Computed values

Formula  Symmetry  System  Theory  Remark  Result  expt.
Fe₃Pt₃V₂  Pmmm  -  r2SCAN  -  modulus of rigidity 103 GPa; elastic modulus (E) 261 GPa  -
F₆Mn₂Sr  P3̄1m  -  r2SCAN+U+rVV10  the magnetic order is undecided  site magnetic moment (max.) 4.26 Bohr magnetons; μ_0M 0.86 T; lowest energy among non-FM spin configurations, referenced to FM 0.0 meV per magnetic atom  -
I₈PbTl₆  R3̄  neutral iodine vacancy, in the iodine-rich limit  r2SCAN+rVV10  -  defect formation energy 2.58 eV  -
AsCaP₂  P1̄  (11̄0) slab  r2SCAN  -  specific surface energy 0.59 J m-2  -
Al₄La₃Pd₄  Immm  -  r2SCAN  -  magnetic moment 0.00 Bohr magnetons per atom  -
Hf5NiSb3  P63/mcm  (10-10) surface  learned potential, on a structure that it relaxed and DFT didn't  -  E_ads of CO (MLIP energy and geometry, no DFT relaxation) -1.87 eV  -
SnTa₈  I4/mmm  (110) slab  r2SCAN  on the Ta side of (110), next to Ta  DFT-r2SCAN reaction barrier for H₂O dissociation from the adsorbed molecular precursor 0.10 eV; r2SCAN dissociative adsorption energy of H₂O (adjacent fragments) -3.28 eV; r2SCAN saddle-point energy for H₂O dissociation -0.609 eV  -
N₂PtSr₂  I4/mmm  -  r2SCAN  -  modulus of rigidity 43 GPa; elastic modulus (E) 109 GPa  -
O₄₈Pb₁₅ReTi₁₆  Cm  -  r2SCAN  -  density ρ 7.61 g/cm^3; signed distance to the hull of all other phases (positive above) 56 meV atom⁻¹; atomisation energy per atom 5.75 eV atom⁻¹; DOS at E_F 0.09 per eV per atom  -
Sb₅Se₈  F4̄3m  -  r2SCAN+rVV10  -  density ρ 5.10 g/cm^3; signed distance to the hull of all other phases (positive above) 93 meV atom⁻¹; atomisation energy per atom 2.92 eV atom⁻¹; DOS at E_F 0.43 per eV per atom  -
B₆Nb₂Ta₃  Cmmm  -  r2SCAN  -  density ρ 11.20 g/cm^3; signed distance to the hull of all other phases (positive above) 11 meV atom⁻¹; atomisation energy per atom 7.53 eV atom⁻¹; DOS at E_F 0.24 per eV per atom  -
La₃Mg₃Ru₂  P4/mmm  -  r2SCAN+rVV10  -  weighted surface energy of the Wulff shape 0.928 J m-2; proportion of the equilibrium particle surface occupied by the dominant facet type 23 %; degree of flatness of the equilibrium particle shape 1.06; elongation of the Wulff shape 1; particle sphericity from the Wulff construction 0.96; energy of formation of a 5 nm nanocrystal 0.068 eV atom⁻¹  -
FePd₆Sc  Fm3̄m  (111) slab, sites: 1  RPA, on RPBE's structures  -  E_ads(O) from the RPA -0.03 eV; E_ads^RPA(CO) -1.48 eV; RPA adsorption energy of O relative to that of CO 1.45 eV  -
BGa₇N₈  Cm  -  r2SCAN  -  magnetic moment 0.00 Bohr magnetons per atom  -
Pr₂Pt₃  Cmce  -  r2SCAN  -  density ρ 12.93 g/cm^3; signed distance to the hull of all other phases (positive above) 32 meV atom⁻¹; DOS at E_F 0.46 per eV per atom  -
CdGaSbTe  R3m  -  r2SCAN+rVV10  -  degree of flatness of the equilibrium particle shape 1; weighted surface energy of the Wulff shape 0.49 J m-2  -
β-B₂HfO₅  -  -  r2SCAN  -  magnetic moment 0.00 Bohr magnetons per atom  -
Ba₅SiO₄Br₆ (barium bromosilicate)  C2/c  -  r2SCAN+rVV10  -  incompressibility 37 GPa  -
Hg2WO4  C2/c  -  r2SCAN  -  volume 16.4 Å3/atom  -
MgNi₄O₉  P2/c  -  r2SCAN  -  site magnetic moment (max.) 1.62 Bohr magnetons; μ_0M 0.00 T; lowest energy among non-FM spin configurations, referenced to FM -9 meV per magnetic atom  -
Ag₂O₆TeZr  R3  neutral oxygen vacancy, in the oxygen-rich limit  HSE06  -  defect formation energy 2.50 eV  -
FeTa3S6  P6322  -  r2SCAN  -  modulus of rigidity 61 GPa; elastic modulus (E) 149 GPa  -
Mo₃W₅  P4/mmm  (214) slab  r2SCAN  -  specific surface energy 3.49 J m-2  -
B2 CoHf  -  NSP calculation  r2SCAN  -  volume 15.3 Å3/atom  CoHf (Pm-3m): volume = 15.84 Å³/atom (diffraction)